We ran GGA-PBE on NdMg3 (R-3m) and found that its density is 3.39 g/cm^3, its ΔE vs. competing phases is 44 meV/atom and its total DOS at the Fermi energy is 1.07 per eV per atom. We ran r2SCANh on MgCsSb (P4/nmm, No. 129) and found that its magnetic moment is 0.00 μB/atom. When Cd2OsY6 (Immm, No. 71) is calculated with r²SCAN, the density is 6.25 g/cm^3, the ΔE vs. competing phases is 58 meV/atom, the cohesive energy is 4.12 eV/atom and the total DOS at the Fermi energy is 1.01 per eV per atom. We ran a learned potential, on a structure that the potential relaxed and DFT didn't on SrLi3SiN3 (C2/m, No. 12) and found that its volume after relaxation with a machine-learning interatomic potential instead of DFT is 11.00 A^3/atom, its MLIP formation energy (MLIP-relaxed structure, no DFT relaxation) is -0.927 eV/atom and its ML-potential decomposition energy (negative if stable, structure relaxed by the potential and not by DFT) is 55 meV/atom. When ZrU3P2N4 (P-3m1, No. 164) is calculated with r²SCAN, the V/N is 16.1 A^3/atom. When U2PbO4Cl4 (C2/m, No. 12) is calculated with r2SCAN+rVV10, the V/N is 21.8 A^3/atom. When Al2ZnMn2Si2 (I4/mmm, No. 139) (double counting: fixed, kelvin: 600) is calculated with PBEsol+DMFT at 600 K with a fixed double counting, paramagnetic, the paramagnetic DMFT band gap is 0.0 eV, the ratio of the DMFT effective mass to the band mass is 1.2, the Sommerfeld coefficient γ per formula unit from DMFT is 2.1 mJ/(mol K²), the largest long-time local moment (z component, paramagnetic DMFT) is 0.0 Bohr magnetons and the largest unscreened (instantaneous) local moment along one axis within DMFT is 1.75 Bohr magnetons. When NiHfP (P6_3/mmc, No. 194) is calculated with r²SCAN, the shear elastic modulus is 104 GPa and the Young modulus is 265 GPa. As measured, CdTiO3 (phase not stated) has a band gap of 2.8 eV. We ran r²SCAN on cadmium titanate (CdTiO3) (P-31c, No. 163) and found that its computed band gap is 3.26 eV. We ran r2SCAN+rVV10 on CuBi2CsS4 (C2/m, No. 12) and found that its formation energy per atom is -0.61 eV/atom. We ran RPBE against the same mixture on SbBO3 (Pna21) (compare: mixture) and found that its energy above the competing-phase mixture (RPBE) is 15 meV/atom. When Pt4Sn6As3Te3 (R3) is calculated with r²SCAN, the V/N is 25.0 A^3/atom. When C14 Laves phase Au2K is calculated with r²SCAN, the magnetic moment is 0.00 μB/atom. We ran r²SCAN on GaLi5S4 (P2_1/m, No. 11) and found that its magnetic moment is 0.00 μB/atom. We ran r2SCAN+rVV10 on Ag2InAlSe4 (Pc) and found that its V/N is 25.9 A^3/atom. When GaCs3Cl6 (F-43m, No. 216) is calculated with r²SCAN, the bulk modulus K is 15 GPa. We ran GGA-PBE on VMnCoGa (F-43m) and found that its density is 8.21 g/cm^3, its ΔE vs. competing phases is 30 meV/atom, its cohesive energy is 4.50 eV/atom and its total DOS at the Fermi energy is 0.12 per eV per atom. When CdRb4Br6 (R-3c) is measured, the volume is 36.26 Å³/atom (diffraction). We ran r2SCAN+rVV10 on CdRb4Br6 (R-3c, No. 167) and found that its V/N is 35.5 A^3/atom. We ran r²SCAN on Os3As4Te2 (P21/c) and found that its formation energy per atom is -0.27 eV/atom. When yttrium oxyselenide (Y2O2Se) (P-3m1, No. 164) is calculated with GGA-PBE, the V/N is 17.5 A^3/atom. We ran r2SCAN+D4 on NO4SCl (P2_1/c, No. 14) and found that its density is 2.20 g/cm^3 and its ΔE vs. competing phases is 35 meV/atom. We ran HSE06 on UNiBa2O6 (Fm-3m, No. 225) and found that its formation energy per atom is -2.90 eV/atom. We ran r2SCAN+rVV10 on TaNaN2 (R-3m, No. 166) and found that its V/N is 11.8 A^3/atom. We ran GGA-PBE on FeReB (Pnma, No. 62) and found that its shear elastic modulus is 159.6 GPa and its Young modulus is 416 GPa.